First-principles data

crystal  symmetry  system  expt.  method  remark  result
GaLuAg2Se4  I-4, #82  -  -  WC  -  mean atomic volume 26.4 A^3/atom
InS  F-43m, #216  -  InS (orthorhombic, Pnnm): band gap 1.9 eV  HSE06+D3(BJ)  -  theoretical VBM–CBM gap 0.00 eV
defect chalcopyrite Ga2MnSe4  -  biaxially strained by -3.6% in the (001) plane  -  r2SCAN  -  magnetic moment per atom 0.71 μ_B/atom
K5AuI4  I4/mmm  -  -  LDA  -  C33 44.49 GPa; C44 2.60 GPa; Hill-averaged Poisson ratio 0.326; polycrystalline longitudinal elastic wave velocity v_l 2.609 km s⁻¹; transverse wave speed c_T in a polycrystalline solid 1.325 km s⁻¹; Debye characteristic temperature from elastic data 131.3 K
GaScO3  R-3c, #167  -  -  PBEsol  doubtful: the cell is unstable against strain in DFT  C11 148.1 GPa; C12 408.8 GPa; C13 103.8 GPa; C33 242.7 GPa; C44 65.23 GPa
CaGe4O9  C2, #5  biaxially strained by -1% in the (010) plane  -  r2SCAN  -  lowest optical phonon frequency at Γ (imaginary shown as negative) 102.8 cm^-1; average high-frequency dielectric constant 3.271; mean long-wavelength refractive index 1.808
MgBa2F6  I4/mmm, #139  biaxially strained by +1.5% in the (001) plane, cell otherwise fixed  -  HSE06  -  theoretical minimum direct band gap 9.027 eV
ZnCaAsH  R-3m, #166  -  -  LDA  doubtful: it includes the strain energy of another functional's geometry  formation enthalpy -0.75 eV per atom
PdV  P4/mmm, #123  -  -  PBEsol  -  C13 155.1 GPa; C33 360.1 GPa; C44 138.4 GPa; Hill-averaged Poisson ratio 0.291; polycrystalline longitudinal elastic wave velocity v_l 6.194 km s⁻¹; transverse wave speed c_T in a polycrystalline solid 3.361 km s⁻¹
Hf3MgN4  Pm-3m, #221  -  -  mBEEF  -  DOS near E_F (about ±0.2 eV) 0.140 states/eV per atom
VAu3Se4  P-43m, #215  biaxially strained by +1.5% in the (110) plane, cell otherwise fixed  -  HSE06  -  theoretical minimum direct band gap 1.511 eV; strain energy 2.801 meV atom⁻¹; average in-plane normal stress (+ tensile, − compressive) 1.061 GPa
Rh2Ti  Cmmm, #65  biaxially strained by +0.5% in the (001) plane  -  PBEsol  -  mean atomic volume 14.1 A^3/atom
AlCuNiZr  F-43m, #216  -  -  PBEsol  -  lowest optical phonon frequency at Γ (imaginary shown as negative) 121.2 cm^-1; λ_ep 0.417; electronic mean free path at T = 300 K 4.922 nm
ordered GaP0.4As0.6  Cm, #8  P = 6 GPa  -  GFN1-xTB (tight binding)  -  mean atomic volume 21.5 A^3/atom
ZnW2Si3  P4mm, #99  -  -  r2SCAN  -  mean atomic volume 13.8 A^3/atom
ScZrSnC  P63mc  -  -  TPSS  -  mean atomic volume 18.1 A^3/atom
SrZnSn3  I4mm  -  -  PET-OMAD-S (machine-learned potential)  without LO-TO splitting  maximum zone-center phonon frequency (no LO-TO splitting) 182 cm^-1
SnTe2  I4/mmm, #139  -  -  r2SCAN+rVV10  -  DOS near E_F (about ±0.2 eV) 0.552 states/eV per atom
SnCuNi2  I4/mmm, #139  -  SnCuNi2 (Fm-3m): volume 13.05 Å³/atom (diffraction)  PBEsol  -  mean atomic volume 12.8 A^3/atom
C54 TiSi2  -  biaxially strained by -1.6% in the (100) plane  unstrained TiSi2 (Fddd): volume 14.14 Å³/atom (diffraction)  PBEsol  -  mean atomic volume 13.4 A^3/atom
YCuTl5  P4/mmm  -  -  HSE06  -  mean atomic volume 25.5 A^3/atom
Mo2W5Nb  I4/mmm, #139  -  -  r2SCAN  -  unit-cell parameter a 6.357 Å; c-axis lattice parameter 6.358 Å; theoretical density 15.56 g cm⁻³; mean distance to the closest neighbouring atom 2.753 Å
BiSc3SeTe5  Cm, #8  -  -  rVV10  -  formation enthalpy -0.97 eV per atom
Cu3PSSe3  Cm  -  -  r2SCAN  -  formation enthalpy -0.24 eV per atom
PtCaN  P4_2/mmc, #131  -  -  PBEsol  without LO-TO splitting  maximum zone-center phonon frequency (no LO-TO splitting) 900 cm^-1
La2ZnNiO6  R-3  -  -  r2SCAN  -  theoretical VBM–CBM gap 1.27 eV
Cu3Ba2Se5  Cmmm, #65  -  -  HSE06  -  mean atomic volume 27.6 A^3/atom
ordered Mg0.5Cd0.5Se0.5Te0.5  Cc, #9  -  -  LDA  -  conduction-band effective mass 0.11 m_e
C  R-3m  +1.2% uniaxial strain along [0001]  -  rVV10  -  strain energy 0.022 meV atom⁻¹; uniaxial stress (tension positive) 0.566 GPa
Zr3CuZn2  P4/mmm  -  -  HSE06  -  DOS near E_F (about ±0.2 eV) 0.700 states/eV per atom
ordered In0.2Ga0.8P  I-4m2, #119  fixed InGa4As5 cell  -  PET-OMat-S+D3(BJ) (machine-learned potential)  without LO-TO splitting  maximum zone-center phonon frequency (no LO-TO splitting) 332 cm^-1
Sr2CAs2ClBr  Cm  -  -  optB88-vdW  -  lowest optical phonon frequency at Γ (imaginary shown as negative) 34.22 cm^-1